Sr2LaRuO6 (R-3) was studied in r2SCAN meta-GGA, where its formation energy equals -2.7 eV/atom.

RhCo (P-6m2) was studied in SevenNet-l3i5 (machine-learned potential), where its formation energy equals 0.1 eV/atom.

Within DFT-LDA, trigonal zinc germanium dinitride (P3m1, trigonal) (remark: doubtful: it includes the strain energy of another functional's geometry) is found to have a formation energy of -0.4 eV/atom.

rhombohedral In4AlN3P2 (R3m, rhombohedral) was studied in LAK (remark: doubtful: it includes the strain energy of another functional's geometry), where its formation energy equals -0.2 eV/atom.

Within DFT (PBE), Pd4GeSi (C2/m) (remark: doubtful: it includes the strain energy of another functional's geometry) is found to have a formation energy of -0.5 eV/atom.

trigonal Ga2AlP3 (P3m1, trigonal) was studied in PBE+D3(BJ), where its formation energy equals -0.5 eV/atom.

trigonal Ag9Sn5 (P3m1, trigonal) was studied in DFT (PBEsol), where its formation energy equals 0.1 eV/atom.

monoclinic Ag3CuPd2Sn2 (Pm, monoclinic) was studied in DFT (PBEsol), where its formation energy equals -0.2 eV/atom.

Within PBE+D3(BJ), orthorhombic B2NSb (Cmm2, orthorhombic) is found to have a formation energy of 0.6 eV/atom.

Within DFT-LDA, Cr4GaAlC2 (P-6m2) is found to have a formation energy of -0.2 eV/atom.

monoclinic ScNbNi2 (Pm, monoclinic) was studied in PET-OMat-S (machine-learned potential), where its formation energy equals -0.3 eV/atom.

Within DFT-LDA, orthorhombic VCo3Si8 (Cmmm, orthorhombic) (remark: doubtful: it includes the strain energy of another functional's geometry) is found to have a formation energy of -0.4 eV/atom.

Within DFT (PBE), rhombohedral ordered PbS0.5Te0.5 (R-3m, rhombohedral) is found to have a formation energy of -0.5 eV/atom.

Zr2SSe3 (P-3m1) (P-3m1 order with 25% unlike pairs) was studied in rev-vdW-DF2, where its formation energy equals -1.5 eV/atom.

Within DFT (PBE), cubic Sm4Ni7Ge6 (Im-3m, cubic) is found to have a formation energy of -0.6 eV/atom.

Within PET-OMAD-S (machine-learned potential), hexagonal MoSnSe4 (P-6m2, hexagonal) (remark: doubtful: it includes the strain energy of another functional's geometry) is found to have a formation energy of -0.3 eV/atom.

tetragonal KScNb2O6 (I-42m, tetragonal) was studied in MACE-MPA-0 (machine-learned potential), where its formation energy equals -2.6 eV/atom.

Within r2SCAN meta-GGA, HfO2 (I41/amd) is found to have a formation energy of -3.5 eV/atom. As measured, HfO2 (hafnia) has a formation enthalpy of -1113 kJ/mol, or -3.8457 eV/atom (298.15 K).

Within DFT-LDA, tetragonal Ge2Si (I4/mmm, tetragonal) (remark: doubtful: it includes the strain energy of another functional's geometry) is found to have a formation energy of 0.4 eV/atom.

Within optB88-vdW, trigonal ordered Ga0.5In0.5N (P3m1, trigonal) is found to have a formation energy of -0.2 eV/atom.

Within RPBE+D3, SnO2 (C2221) is found to have a formation energy of -1.2 eV/atom. In experiments on SnO2 (P42/mnm), the formation enthalpy is -580.9 kJ/mol (298 K, Barin thermochemical tables).

Within SCAN, monoclinic ordered Hf0.25Zr0.75O2 (P2, monoclinic) (remark: doubtful: it includes the strain energy of another functional's geometry) is found to have a formation energy of -3.8 eV/atom.

rhombohedral GaB3P2Sb2 (R3m, rhombohedral) was studied in DFT (PBE), where its formation energy equals 0.1 eV/atom.

Within MACE-MPA-0 (machine-learned potential), tetragonal Pb4S2SeTe (I-4m2, tetragonal) is found to have a formation energy of -0.5 eV/atom.